- ZrN (P63/mmc), -1.5% biaxial strain in the (11-20) plane: r2SCAN meta-GGA (remark: without LO-TO splitting) top zone-centre optical mode 656 cm-1
- Ga2InO6Y (No. 164): HSE06 hybrid DFT theoretical band-gap energy 3.57 eV
- ordered GeS0.8Se1.2 (No. 164): DFT-LDA cell volume per atom 20.3 Å³ per atom
- KMgAs (P4/nmm), -1.5% biaxial strain in the (100) plane: HSE06@PBE theoretical minimum direct band gap 1.888 eV
- CdZn5S5Se (P3m1): DFT (PBE) hole conductivity effective mass (directional harmonic mean) 0.417 mₑ, G_VRH 28.22 GPa, aggregate Young's modulus Y (VRH) 73.82 GPa, elastic constant C11 102.8 GPa, elastic constant C12 47.65 GPa
- silicon dioxide (No. 141): PBE0@PBE theoretical minimum direct band gap 9.322 eV; vs lab value: SiO2 (P42/mnm): optical gap 8.75 eV (single crystal, 290 K, optical absorption threshold)
- aluminium niobate (No. 115): r2SCAN meta-GGA (remark: doubtful) CBM effective mass 0.75 mₑ
- ordered InP0.5As0.5 (No. 122): PET-MAD-S 1.6 (machine-learned potential) cell volume per atom 27.0 Å³ per atom
- CoGeNiSi (No. 4), uniaxial ε_[010] = +3.6%, ε_⊥ = 0: DFT (PBE) near-Fermi-level density of states (DOS, window half-width ≈ 0.2 eV) 0.507 states/eV per atom, ΔE vs. the undeformed cell 9.951 meV per atom, σ_uniaxial (tensile > 0) 6.823 GPa
- CrLiRu2 (No. 225), (001) biaxial strain, ε = -0.5%: PET-MAD-S 1.6 (machine-learned potential) cell volume per atom 12.1 Å³ per atom
- Ge2MnO8Sr2 (No. 100): r2SCAN meta-GGA maximum spin magnetic moment on a single atom 2.660 μB
- Sr2ZrTiO6 (Amm2), started as Cm: DFT (PBE) heat of formation -3.18 eV/atom
- Cd2PtZn (P4/mmm): DFT (PBEsol) ρ 11.67 g/cm3, average nearest-neighbour interatomic distance 2.818 Å, cell length c 5.662 Å, average distance from the Cd site to its 10 nearest neighbors 2.843 Å
- Mo2S7SeW2 (No. 6): PET-OMAD-S+D3(BJ) (machine-learned potential) bulk elastic modulus 79 GPa
- GeSi3C3Sn (P3m1): DFT (PBE) cell parameter a 3.403 Å, cell length c 11.40 Å, ρ 4.526 g/cm3, average nearest-neighbour interatomic distance 1.968 Å, minimum first-shell coordination distance d_min of Sn 2.133 Å, longest Sn–neighbour distance in the first coordination sphere 2.133 Å
- ordered GaP0.8As0.2 (No. 160): DFT (PBE) CBM effective mass 0.08 mₑ